Computed values

With r2SCAN, we obtain for a substitutional Si impurity at the Al site (site 4 of 5) in ordered W0.5Mo0.5Al5 (P312) (site fraction 1/40) a density of states within about 0.4 eV of the Fermi level of 0.191 states/eV per atom.

With PBE, we obtain for FeNiB2(010) surface (Pmc21) (7.9 Å thick film) (remark: doubtful) a density of states within about 0.2 eV of the Fermi level of 0.842 states/eV per atom.

As measured, GeSe (orthorhombic layered, Pnma) has an ionisation energy of 5.48 eV (XPS). With HSE06@PBE, we obtain for a two-dimensional crystal of α-germanium(II) selenide (Pnma) (number of layers: 3) an ionization energy of 4.77 eV.

With PBE+D3(BJ), we obtain for a substitutional Cl impurity at the S site in MoSSe (P-6m2) (site fraction 1/8) a lattice constant a of 3.220 Å, a lattice constant c of 12.40 Å, a mean distance from the doped site to its 3 nearest neighbours of 2.529 Å and a change in volume per atom of 0.655 %.

Experimentally, AlAs (F-43m) has a smallest direct gap of 3.02 eV (at room temperature). With HSE06, we obtain for zinc-blende AlAs (F-43m) a computed smallest direct gap of 2.857 eV.

With PBEsol, we obtain for LaZn2(110) surface (Imma) (3.9 Å thick film) a density of states within about 0.2 eV of the Fermi level of 1.305 states/eV per atom.

Calculations on PdNiSi2(100) surface (P21) (9.0 Å thick film) with PBEsol yield a density of states within about 0.2 eV of the Fermi level of 0.371 states/eV per atom.

With LDA, we obtain for a sheet of β-MgCl2 (P-3m1) (4 layers) an electron affinity of 2.86 eV.